CsCrUO6(OH)·H2O (P21/c): calculated and measured properties

Volume
- calculated, r2SCAN meta-GGA: 15.32 Å³/atom
- lab: 15.07 Å³/atom (296 K, diffraction)